Simulation summary

When AlGa2In3Sb6 [P3m1] is calculated with PET-OMat-S+D3(BJ) (machine-learned potential), the modulus of rigidity (Hill average) is 20.14 GPa, the Young's modulus (Voigt–Reuss–Hill average) is 52.46 GPa, the elastic stiffness coefficient c11 is 72.13 GPa, the elastic stiffness coefficient c12 is 34.04 GPa, the elastic stiffness coefficient c13 is 24.34 GPa and the elastic stiffness coefficient c33 is 89.10 GPa.
We ran PET-OMAD-S (machine-learned potential) on Ga3B2P5 [R3m] and found that its modulus of rigidity (Hill average) is 59.92 GPa, its Young's modulus (Voigt–Reuss–Hill average) is 150.2 GPa, its Poisson's ratio (Voigt–Reuss–Hill average) is 0.254, its empirically estimated Vickers hardness is 9.048 GPa, its longitudinal sound speed in the polycrystalline material is 6.831 km s⁻¹ and its transverse acoustic velocity vT in polycrystalline form is 3.925 km s⁻¹.
We ran PET-OMat-S (machine-learned potential) on WZrTe8 [P422] and found that its modulus of rigidity (Hill average) is 16.75 GPa, its Young's modulus (Voigt–Reuss–Hill average) is 41.03 GPa, its elastic stiffness coefficient c11 is 60.38 GPa, its elastic stiffness coefficient c12 is 13.15 GPa, its elastic stiffness coefficient c13 is 3.47 GPa and its elastic stiffness coefficient c33 is 62.69 GPa.
When Al2NiNb [I-4m2] is calculated with PET-OMat-S (machine-learned potential), the modulus of rigidity (Hill average) is 46.13 GPa, the Young's modulus (Voigt–Reuss–Hill average) is 124.2 GPa, the elastic stiffness coefficient c11 is 186.4 GPa, the elastic stiffness coefficient c12 is 135.9 GPa, the elastic stiffness coefficient c13 is 99.65 GPa and the elastic stiffness coefficient c33 is 177.1 GPa.
We ran PET-OMAD-S (machine-learned potential) on W6Ti [Fmmm] and found that its modulus of rigidity (Hill average) is 96.30 GPa and its Young's modulus (Voigt–Reuss–Hill average) is 256.8 GPa.
We ran MACE-MPA-0 (machine-learned potential) on NbGeO4 [Cmmm] and found that its modulus of rigidity (Hill average) is 93.12 GPa, its Young's modulus (Voigt–Reuss–Hill average) is 240.1 GPa, its Poisson's ratio (Voigt–Reuss–Hill average) is 0.289, its longitudinal sound speed in the polycrystalline material is 7.421 km s⁻¹, its transverse acoustic velocity vT in polycrystalline form is 4.041 km s⁻¹ and its Debye temperature from elastic constants is 600.9 K.
When In2CuAg [Pmm2] is calculated with MACE-MPA-0 (machine-learned potential), the modulus of rigidity (Hill average) is 8.29 GPa, the Young's modulus (Voigt–Reuss–Hill average) is 23.27 GPa, the Poisson's ratio (Voigt–Reuss–Hill average) is 0.403, the longitudinal sound speed in the polycrystalline material is 2.495 km s⁻¹, the transverse acoustic velocity vT in polycrystalline form is 1.005 km s⁻¹ and the Debye temperature from elastic constants is 124.2 K.
We ran PBEsol on CdZnIn4O8 [F-43m] and found that its modulus of rigidity (Hill average) is 50.53 GPa, its Young's modulus (Voigt–Reuss–Hill average) is 135.8 GPa, its elastic stiffness coefficient c11 is 193.9 GPa, its elastic stiffness coefficient c12 is 120.0 GPa and its elastic stiffness coefficient c44 is 62.28 GPa.
We ran SevenNet-0 (machine-learned potential) on Ir6ZrHfB [P4mm] and found that its modulus of rigidity (Hill average) is 64.65 GPa, its Young's modulus (Voigt–Reuss–Hill average) is 179.4 GPa, its elastic stiffness coefficient c11 is 419.3 GPa, its elastic stiffness coefficient c12 is 172.5 GPa, its elastic stiffness coefficient c13 is 214.1 GPa and its elastic stiffness coefficient c33 is 355.9 GPa.
When PtTi3S8 [R-3m] is calculated with PBE, the modulus of rigidity (Hill average) is 25.53 GPa, the Young's modulus (Voigt–Reuss–Hill average) is 63.99 GPa, the elastic stiffness coefficient c11 is 94.03 GPa, the elastic stiffness coefficient c12 is 26.17 GPa and the elastic stiffness coefficient c13 is 19.92 GPa.
When MoTaC2 [Pmm2] is calculated with SevenNet-l3i5 (machine-learned potential), the modulus of rigidity (Hill average) is 151.4 GPa, the Young's modulus (Voigt–Reuss–Hill average) is 373.3 GPa, the Poisson's ratio (Voigt–Reuss–Hill average) is 0.233, the longitudinal sound speed in the polycrystalline material is 6.168 km s⁻¹, the transverse acoustic velocity vT in polycrystalline form is 3.639 km s⁻¹ and the Debye temperature from elastic constants is 541.0 K.
When ordered Sc1.5Ga0.5YN3 [R3] is calculated with PET-OMAD-S (machine-learned potential), the modulus of rigidity (Hill average) is 58.83 GPa, the Young's modulus (Voigt–Reuss–Hill average) is 155.7 GPa, the elastic stiffness coefficient c11 is 219.8 GPa, the elastic stiffness coefficient c12 is 159.5 GPa, the elastic stiffness coefficient c13 is 87.40 GPa and the elastic stiffness coefficient c33 is 224.4 GPa.
When NiCo2Mo [Pmm2] is calculated with PET-OMat-S (machine-learned potential), the modulus of rigidity (Hill average) is 93.84 GPa, the Young's modulus (Voigt–Reuss–Hill average) is 242.8 GPa, the Poisson's ratio (Voigt–Reuss–Hill average) is 0.294, the longitudinal sound speed in the polycrystalline material is 5.812 km s⁻¹, the transverse acoustic velocity vT in polycrystalline form is 3.142 km s⁻¹ and the Debye temperature from elastic constants is 457.3 K.
When ScNbO4 [P21] is calculated with MACE-MPA-0 (machine-learned potential), the modulus of rigidity (Hill average) is 79.07 GPa, the Young's modulus (Voigt–Reuss–Hill average) is 208.5 GPa, the Poisson's ratio (Voigt–Reuss–Hill average) is 0.319, the longitudinal sound speed in the polycrystalline material is 7.760 km s⁻¹, the transverse acoustic velocity vT in polycrystalline form is 4.005 km s⁻¹ and the Debye temperature from elastic constants is 594.3 K.
We ran SevenNet-0 (machine-learned potential) on Au [Fm-3m] and found that its modulus of rigidity (Hill average) is 7.97 GPa, its Young's modulus (Voigt–Reuss–Hill average) is 23.45 GPa, its Poisson's ratio (Voigt–Reuss–Hill average) is 0.471, its longitudinal sound speed in the polycrystalline material is 2.840 km s⁻¹, its transverse acoustic velocity vT in polycrystalline form is 0.665 km s⁻¹ and its Debye temperature from elastic constants is 86.06 K. When Au (Fm-3m) is measured, the shear modulus is 27 GPa (polycrystal, pure, annealed), the Young's modulus is 79 GPa (fcc), the Poisson's ratio is 0.43, the longitudinal speed of sound is 3240 m/s (293 K, hard-drawn), the transverse speed of sound is 1200 m/s (293 K, hard-drawn) and the Debye temperature is 165 K (low-temperature value).
We ran SevenNet-0 (machine-learned potential) on Al6Ni3Rh2Co [Pmm2] and found that its modulus of rigidity (Hill average) is 34.32 GPa and its Young's modulus (Voigt–Reuss–Hill average) is 96.09 GPa.
When ordered InGa0.5Al0.5O3 [R3] is calculated with MACE-MPA-0 (machine-learned potential), the modulus of rigidity (Hill average) is 81.03 GPa, the Young's modulus (Voigt–Reuss–Hill average) is 211.3 GPa, the elastic stiffness coefficient c11 is 309.3 GPa, the elastic stiffness coefficient c12 is 138.9 GPa, the elastic stiffness coefficient c13 is 107.4 GPa and the elastic stiffness coefficient c33 is 293.8 GPa.
When cubic caesium lead chloride [Pm-3m] is calculated with PET-OMat-S (machine-learned potential), the modulus of rigidity (Hill average) is 9.41 GPa, the Young's modulus (Voigt–Reuss–Hill average) is 24.69 GPa, the elastic stiffness coefficient c11 is 49.09 GPa, the elastic stiffness coefficient c12 is 8.33 GPa, the elastic stiffness coefficient c44 is 5.27 GPa and the Poisson's ratio (Voigt–Reuss–Hill average) is 0.312. Measurements on it find a shear modulus of 5.67 GPa (cubic perovskite, single crystal, 323 K, isotropic Hill average from single-crystal elastic constants, ultrasonic pulse), a C44 of 5.04 GPa (by ultrasound) and a Poisson's ratio of 0.373 (cubic perovskite, 323 K, Hill average of single-crystal constants, pulse ultrasonic elastic constants).
We ran PET-OMat-S (machine-learned potential) on FeCrSc2O6 [R3] and found that its modulus of rigidity (Hill average) is 76.32 GPa, its Young's modulus (Voigt–Reuss–Hill average) is 199.8 GPa, its elastic stiffness coefficient c11 is 299.1 GPa, its elastic stiffness coefficient c12 is 148.8 GPa, its elastic stiffness coefficient c13 is 120.0 GPa and its elastic stiffness coefficient c33 is 219.7 GPa.
We ran PET-OMat-S (machine-learned potential) on CSi7 [P-43m] and found that its modulus of rigidity (Hill average) is 64.85 GPa, its Young's modulus (Voigt–Reuss–Hill average) is 160.6 GPa, its elastic stiffness coefficient c11 is 166.9 GPa, its elastic stiffness coefficient c12 is 69.98 GPa, its elastic stiffness coefficient c44 is 78.82 GPa and its Poisson's ratio (Voigt–Reuss–Hill average) is 0.238.
When Sn2Zn3Ag3 [Pmm2] is calculated with PET-OMAD-S (machine-learned potential), the modulus of rigidity (Hill average) is 13.40 GPa and the Young's modulus (Voigt–Reuss–Hill average) is 37.92 GPa.
We ran PBEsol on zincblende cadmium monosulfide [F-43m] and found that its modulus of rigidity (Hill average) is 17.66 GPa, its Young's modulus (Voigt–Reuss–Hill average) is 48.39 GPa, its elastic stiffness coefficient c11 is 74.75 GPa, its elastic stiffness coefficient c12 is 55.54 GPa and its elastic stiffness coefficient c44 is 26.53 GPa. Experimentally, CdS (P63mc) has a Young's modulus of 42 GPa. Experimentally, CdS (hexagonal, P63mc) has a shear modulus of 15 GPa (293 K, polycrystal average from single-crystal data).
When GaScO3 [P6_3cm] is calculated with r2SCAN, the modulus of rigidity (Hill average) is 92.20 GPa, the Young's modulus (Voigt–Reuss–Hill average) is 239.4 GPa, the elastic stiffness coefficient c11 is 294.9 GPa, the elastic stiffness coefficient c12 is 148.9 GPa, the elastic stiffness coefficient c13 is 141.8 GPa and the elastic stiffness coefficient c33 is 324.8 GPa.
When ordered HgS0.5Se0.5 [P3m1] is calculated with PBEsol (remark: doubtful), the modulus of rigidity (Hill average) is 13.86 GPa, the Young's modulus (Voigt–Reuss–Hill average) is 38.34 GPa, the elastic stiffness coefficient c11 is 73.61 GPa, the elastic stiffness coefficient c12 is 49.37 GPa, the elastic stiffness coefficient c13 is 39.66 GPa and the elastic stiffness coefficient c33 is 87.97 GPa.